Simulation summary

With PBEsol, we obtain for BiPd2 (space group #36) a cell volume per atom of 18.5 Å³ per atom.
Calculations on IrV (space group #221) with PBEsol yield a cell volume per atom of 13.7 Å³ per atom. In the lab, IrV (P4/mmm) shows a volume of 14.00 Å³/atom (diffraction).
With BEEF-vdW, we obtain for Sb4S3Se2Te (space group P3m1) a cell volume per atom of 29.2 Å³ per atom.
With PBEsol, we obtain for ZrCdO3 (space group #148) a cell volume per atom of 13.2 Å³ per atom.
Calculations on Ir6CrTa (space group #123) with OFR2 yield a cell volume per atom of 14.2 Å³ per atom.
Calculations on SiSe2 (space group P63/mmc) with BEEF-vdW (remark: doubtful: it relaxed to a cell whose proportions differ from the given one's by over 8%) yield a cell volume per atom of 22.2 Å³ per atom. In the lab, SiSe2 (Ibam) shows a volume of 28.25 Å³/atom (diffraction).
With PET-OMat-S (machine-learned potential), we obtain for NiAs-type SnPt a cell volume per atom of 20.8 Å³ per atom. Experimentally, it has a volume of 19.81 Å³/atom (diffraction).
Calculations on N3I (space group #36) (pressure: 4 GPa) with PET-OMat-S+D3(BJ) (machine-learned potential) yield a cell volume per atom of 16.4 Å³ per atom.
Calculations on Mg2HgZn2Te5 (space group I-4m2) with r2SCAN yield a cell volume per atom of 31.9 Å³ per atom.
Calculations on Co3HoB2 (space group #191) with LDA+U yield a cell volume per atom of 10.2 Å³ per atom. Measurements on it find a volume of 10.99 Å³/atom (diffraction).
Calculations on Mn2Pd3Fe3 (space group #47) (-1.6% equibiaxial strain in (001)) with r2SCAN (remark: not the ground state) yield a cell volume per atom of 13.9 Å³ per atom.
Calculations on InPd6Mn (space group #65) with MACE-MPA-0 (machine-learned potential) yield a cell volume per atom of 16.0 Å³ per atom.
Calculations on Al4Cr3 (space group #139) (-2.4% equibiaxial strain in (001)) with PET-OMat-S (machine-learned potential) yield a cell volume per atom of 13.3 Å³ per atom.
With rev-vdW-DF2, we obtain for GeBi2 (space group #55) a cell volume per atom of 32.9 Å³ per atom.
Calculations on Ti2Hf2C3O (space group #166) (pressure: 15 GPa) with r2SCAN yield a cell volume per atom of 10.7 Å³ per atom.
With LDA, we obtain for CuNb2Hf (space group #123) a cell volume per atom of 16.4 Å³ per atom.